Q: What does DFT-r2SCAN give for AgGaBr₂I₂ (P1)?
A: The lattice parameter a is 6.325 Å, the cell length b is 6.358 Å, the unit cell dimension c is 7.046 Å, the density is 4.335 g/cm3, the mean distance to the closest neighbouring atom is 2.492 Å and the mean Ga–neighbor distance (4 nearest neighbors) is 2.460 Å.

Q: What does DFT-r2SCAN give for hafnium titanium germanide (HfTiGe) (I4/mmm)?
A: The lattice parameter a is 3.782 Å, the unit cell dimension c is 14.79 Å, the density is 9.390 g/cm3 and the mean distance to the closest neighbouring atom is 2.717 Å.

Task: estimate the DFT-PBEsol result for cesium magnesium hydride (Cs₂MgH₄) (I4/mmm).
Answer: lattice parameter a 4.231 Å, unit cell dimension c 14.59 Å, density 3.741 g/cm3 and mean distance to the closest neighbouring atom 2.294 Å
When Cs2MgH4 (I4/mmm) is measured, a = 4.326, c = 14.76 Å (X-ray and neutron powder diffraction at ambient conditions).

Task: estimate the r²SCAN+D3(BJ) result for niobium disulfide (P6₃/mmc).
Answer: lattice parameter a 3.352 Å, unit cell dimension c 23.57 Å, density 4.549 g/cm3 and mean distance to the closest neighbouring atom 2.472 Å
When NbS2 (phase not stated) is measured, the density is 4.4 g/cm³.

Task: estimate the r²SCAN+D3(BJ) result for tungsten molybdenum sulfide (W₂MoS₆) (Cm) (biaxial ε∥ = +1.2%, (001) plane).
Answer: lattice parameter a 12.64 Å, cell length b 3.208 Å, unit cell dimension c 9.595 Å, density 6.615 g/cm3, mean distance to the closest neighbouring atom 2.400 Å and shortest center-to-vertex distance in the S coordination polyhedron 2.391 Å

Q: What does DFT-r2SCAN give for intermetallic Fe₂CuAl₃ (P4/mmm)?
A: The lattice parameter a is 2.905 Å, the unit cell dimension c is 8.471 Å, the density is 5.950 g/cm3, the mean distance to the closest neighbouring atom is 2.452 Å and the mean Fe–neighbor distance (14 nearest neighbors) is 2.638 Å.

Q: What does DFT-r2SCAN give for indium aluminum phosphide (InAl₂P₃) (I4̄m2)?
A: The lattice parameter a is 3.966 Å, the unit cell dimension c is 16.85 Å, the density is 3.280 g/cm3, the mean distance to the closest neighbouring atom is 2.404 Å, the shortest center-to-vertex distance in the P coordination polyhedron is 2.377 Å and the longest center-to-vertex distance in the P coordination polyhedron is 2.528 Å.

Task: estimate the DFT-r2SCAN result for intermetallic Ag₂In (Cmcm) (biaxial ε∥ = +1.5%, (001) plane).
Answer: lattice parameter a 9.145 Å, cell length b 5.317 Å, unit cell dimension c 4.750 Å, density 9.505 g/cm3, mean distance to the closest neighbouring atom 2.917 Å and shortest center-to-vertex distance in the In coordination polyhedron 2.946 Å

Task: estimate the DFT-r2SCAN result for Be3Zn3S5Se (P3m1).
Answer: lattice parameter a 3.657 Å, unit cell dimension c 18.11 Å, density 3.661 g/cm3, mean distance to the closest neighbouring atom 2.200 Å, shortest center-to-vertex distance in the Zn coordination polyhedron 2.288 Å and longest center-to-vertex distance in the Zn coordination polyhedron 2.363 Å

Task: estimate the DFT-r2SCAN result for TaIr2 (P2/m).
Answer: lattice parameter a 3.924 Å, cell length b 3.866 Å, unit cell dimension c 6.330 Å, density 20.57 g/cm3, mean distance to the closest neighbouring atom 2.722 Å and mean Ir–neighbor distance (12 nearest neighbors) 2.775 Å

Q: What does DFT-r2SCAN give for Ga₄NP₂As (R3m) (external pressure of 6 GPa)?
A: The lattice parameter a is 3.668 Å, the unit cell dimension c is 36.10 Å, the density is 5.089 g/cm3, the mean distance to the closest neighbouring atom is 2.186 Å and the mean first-shell distance at the Ga site is 2.248 Å.

Q: What does DFT-r2SCAN give for intermetallic ZrNi₆Al (P4/mmm)?
A: The lattice parameter a is 3.663 Å, the unit cell dimension c is 7.072 Å, the density is 8.230 g/cm3, the mean distance to the closest neighbouring atom is 2.499 Å, the shortest center-to-vertex distance in the Ni coordination polyhedron is 2.469 Å and the longest center-to-vertex distance in the Ni coordination polyhedron is 2.625 Å.

Q: What does DFT-r2SCAN give for La₄Ru₄Si₃Ge (I4mm) (external pressure of 1.5 GPa)?
A: The lattice parameter a is 6.017 Å, the unit cell dimension c is 14.11 Å, the density is 7.259 g/cm3, the mean distance to the closest neighbouring atom is 2.646 Å, the shortest center-to-vertex distance in the La coordination polyhedron is 3.065 Å and the longest center-to-vertex distance in the La coordination polyhedron is 3.657 Å.

Task: estimate the r²SCAN+D3(BJ) result for ZrTa₃Si₄Te₄ (I4mm) (biaxial ε∥ = -1.2%, (001) plane).
Answer: lattice parameter a 4.959 Å, unit cell dimension c 20.39 Å, density 8.324 g/cm3, mean distance to the closest neighbouring atom 2.664 Å, shortest center-to-vertex distance in the Zr coordination polyhedron 2.737 Å and longest center-to-vertex distance in the Zr coordination polyhedron 2.859 Å

Task: estimate the DFT-r2SCAN result for CaAsPN₄ (Cc).
Answer: lattice parameter a 7.139 Å, cell length b 11.90 Å, unit cell dimension c 5.368 Å, density 3.794 g/cm3, mean distance to the closest neighbouring atom 1.776 Å and lattice angle β of the conventional cell 129.1 deg

Q: What does DFT-HSE06 give for Co₂SbAsS₂ (P2₁) (under uniaxial strain of +2% in the [001] direction)?
A: The lattice parameter a is 5.673 Å, the cell length b is 5.675 Å, the unit cell dimension c is 5.810 Å, the density is 6.723 g/cm3, the mean distance to the closest neighbouring atom is 2.318 Å and the shortest center-to-vertex distance in the Sb coordination polyhedron is 2.441 Å.

Q: What does r²SCAN+D3(BJ) give for Y2H2SeS3 (Pm) (+0.75% uniaxial strain along [010])?
A: The lattice parameter a is 5.501 Å, the cell length b is 4.083 Å, the unit cell dimension c is 7.839 Å, the density is 3.348 g/cm3, the mean distance to the closest neighbouring atom is 2.049 Å and the shortest center-to-vertex distance in the Se coordination polyhedron is 2.751 Å.

Task: estimate the DFT-PBEsol result for magnesium zinc oxide (Mg₂ZnO₃) (I4/mmm).
Answer: lattice parameter a 2.996 Å, unit cell dimension c 12.68 Å, density 4.728 g/cm3 and mean distance to the closest neighbouring atom 2.105 Å

Q: What does DFT-r2SCAN give for dinickel boride (P6̄2m)?
A: The lattice parameter a is 5.391 Å, the unit cell dimension c is 3.112 Å, the density is 8.154 g/cm3 and the mean distance to the closest neighbouring atom is 2.082 Å.
In experiments on Ni2B (I4/mcm), the density is 7.9 g/cm³ (298 K).

Task: estimate the DFT-PBEsol result for Sr₃NBi (Pm3̄m).
Answer: lattice parameter a 5.179 Å, density 5.807 g/cm3, mean distance to the closest neighbouring atom 2.804 Å and mean Bi–neighbor distance (12 nearest neighbors) 3.662 Å
In experiments on it, a = 5.207 Å (Guinier powder XRD).

Task: estimate the DFT-r2SCAN result for In₂Ga₂BAs₅ (I4̄m2) (under uniaxial strain of +3% in the [110] direction).
Answer: lattice parameter a 4.009 Å, unit cell dimension c 28.89 Å, density 5.402 g/cm3, mean distance to the closest neighbouring atom 2.427 Å, shortest center-to-vertex distance in the In coordination polyhedron 2.597 Å and longest center-to-vertex distance in the In coordination polyhedron 2.606 Å

Task: estimate the DFT-PBEsol result for CeScSi (I4/mmm).
Answer: lattice parameter a 4.172 Å, unit cell dimension c 15.57 Å, density 5.222 g/cm3 and mean distance to the closest neighbouring atom 2.914 Å
Experimentally, CeScSi (I4/mmm) has a = 4.295, c = 15.78 Å (Ca2As type).

Q: What does DFT-PBEsol give for barium magnesium sulfide (BaMg₂S₃) (Immm)?
A: The lattice parameter a is 4.039 Å, the cell length b is 5.164 Å, the unit cell dimension c is 12.95 Å, the density is 3.468 g/cm3 and the mean distance to the closest neighbouring atom is 2.605 Å.

Q: What does DFT-HSE06 give for rubidium sodium hydride (RbNa₂H₃) (Immm) (under uniaxial strain of +1.5% in the [001] direction)?
A: The lattice parameter a is 3.872 Å, the cell length b is 4.747 Å, the unit cell dimension c is 12.18 Å, the density is 1.996 g/cm3, the mean distance to the closest neighbouring atom is 2.439 Å and the shortest center-to-vertex distance in the Na coordination polyhedron is 2.301 Å.

Q: What does DFT-r2SCAN give for K5H4Cl (Immm)?
A: The lattice parameter a is 4.090 Å, the cell length b is 5.934 Å, the unit cell dimension c is 20.57 Å, the density is 1.563 g/cm3 and the mean distance to the closest neighbouring atom is 2.843 Å.

Task: estimate the DFT-HSE06 result for BaCuBSe3 (C2/m) (at 6 GPa).
Answer: lattice parameter a 11.29 Å, cell length b 6.734 Å, unit cell dimension c 7.838 Å, density 5.747 g/cm3, mean distance to the closest neighbouring atom 2.204 Å and shortest center-to-vertex distance in the Ba coordination polyhedron 3.211 Å

Task: estimate the DFT-r2SCAN result for 3C-BaOsO₃ (external pressure of 8 GPa).
Answer: lattice parameter a 3.965 Å, density 10.00 g/cm3, mean distance to the closest neighbouring atom 2.147 Å, shortest center-to-vertex distance in the O coordination polyhedron 1.983 Å, longest center-to-vertex distance in the O coordination polyhedron 1.983 Å and volume change -3.591 %
Measurements on BaOsO3 (Pm-3m) at ambient pressure find a = 4.026 Å (polycrystal).

Task: estimate the DFT-HSE06 result for CsRbTe2 (Pmc21) (+2% biaxial strain in the (001) plane).
Answer: lattice parameter a 5.091 Å, cell length b 6.328 Å, unit cell dimension c 11.26 Å, density 4.338 g/cm3, mean distance to the closest neighbouring atom 3.284 Å and shortest center-to-vertex distance in the Rb coordination polyhedron 3.692 Å

Q: What does DFT-r2SCAN give for ordered AlSb₀.₇₅As₀.₂₅ (R3̄m)?
A: The lattice parameter a is 3.905 Å, the unit cell dimension c is 40.20 Å, the density is 5.144 g/cm3, the mean distance to the closest neighbouring atom is 2.768 Å, the shortest center-to-vertex distance in the Al coordination polyhedron is 2.671 Å and the longest center-to-vertex distance in the Al coordination polyhedron is 2.897 Å.

Task: estimate the DFT-r2SCAN result for B3N2P (I-4m2) (-0.75% biaxial strain in the (110) plane).
Answer: lattice parameter a 2.779 Å, unit cell dimension c 11.78 Å, density 3.339 g/cm3, mean distance to the closest neighbouring atom 1.669 Å, shortest center-to-vertex distance in the N coordination polyhedron 1.630 Å and longest center-to-vertex distance in the N coordination polyhedron 1.636 Å

Q: What does DFT-r2SCAN give for calcium aluminum telluride (CaAl₂Te₄) (Cccm)?
A: The lattice parameter a is 6.756 Å, the cell length b is 11.55 Å, the unit cell dimension c is 11.56 Å, the density is 4.451 g/cm3, the mean distance to the closest neighbouring atom is 2.738 Å and the mean Al–neighbor distance (4 nearest neighbors) is 2.635 Å.

Q: What does r²SCAN+rVV10 give for HgSnSe (Cmme) (-1% biaxial strain in the (001) plane)?
A: The lattice parameter a is 5.852 Å, the cell length b is 5.947 Å, the unit cell dimension c is 8.979 Å, the density is 8.466 g/cm3, the mean distance to the closest neighbouring atom is 2.823 Å and the shortest center-to-vertex distance in the Hg coordination polyhedron is 2.926 Å.